Simulation summary

orthorhombic perovskite NbSrO3 by DFT (PBEsol) => density 5.885 g cm⁻³, average nearest-neighbor distance ⟨dNN⟩ 2.141 Å, cell length a 5.667 Å, lattice parameter b 8.027 Å, unit cell dimension c 5.671 Å, ⟨d⟩ from the Nb site to its 6 NNs 2.017 Å; vs expt.: a = 5.689 Å (orthorhombic perovskite, powder, a, setting, diffraction, on the paper's own axes)
moncheite (platinum ditelluride) by PBE+D3(BJ) => density 10.36 g cm⁻³, average nearest-neighbor distance ⟨dNN⟩ 2.705 Å, cell length a 4.051 Å, unit cell dimension c 5.078 Å, ⟨d⟩ from the Pt site to its 6 NNs 2.705 Å; vs expt.: density 10.16 g/cm³ (moncheite), a = 4.025, c = 5.224 Å (trigonal 1T (CdI2 type), single crystal, X-ray diffraction)
Co2Ti2GeSi (Pmn2_1, #31) by DFT (PBE) => density 6.466 g cm⁻³, average nearest-neighbor distance ⟨dNN⟩ 2.409 Å, cell length a 3.752 Å, lattice parameter b 6.182 Å, unit cell dimension c 6.959 Å, ⟨d⟩ from the Co site to its 12 NNs 2.646 Å
PbZn2SeTe2 (Imm2) by DFT (r2SCAN) => density 5.843 g cm⁻³, average nearest-neighbor distance ⟨dNN⟩ 2.655 Å, cell length a 4.304 Å, lattice parameter b 4.449 Å, unit cell dimension c 19.95 Å, ⟨d⟩ from the Zn site to its 4 NNs 2.622 Å
arsenic (As) (Pm-3m, #221) by PBE+D3(BJ) => density 6.404 g cm⁻³, average nearest-neighbor distance ⟨dNN⟩ 2.688 Å, cell length a 2.688 Å, minimum pair distance r_min around As sites 2.688 Å; vs expt.: As (grey, R-3m): density 5.73 g/cm³ (293 K)
D022 titanium trialuminide by DFT (PBEsol) => density 3.435 g cm⁻³, average nearest-neighbor distance ⟨dNN⟩ 2.699 Å, cell length a 3.817 Å, unit cell dimension c 8.546 Å, ⟨d⟩ from the Ti site to its 12 NNs 2.810 Å; vs expt.: density 3.36 g/cm³, a = 3.85, c = 8.6 Å (TiAl3 type (DO22))
ZnBe5 (P6/mmm, #191) by DFT (PBE) => density 3.261 g cm⁻³, average nearest-neighbor distance ⟨dNN⟩ 2.198 Å, cell length a 4.254 Å, unit cell dimension c 3.587 Å, ⟨d⟩ from the Zn site to its 18 NNs 2.674 Å
Rb3NbSe4 (I-42m) by DFT (PBE) => density 2.945 g cm⁻³, average nearest-neighbor distance ⟨dNN⟩ 2.796 Å, cell length a 7.381 Å, unit cell dimension c 13.77 Å, ⟨d⟩ from the Nb site to its 4 NNs 2.417 Å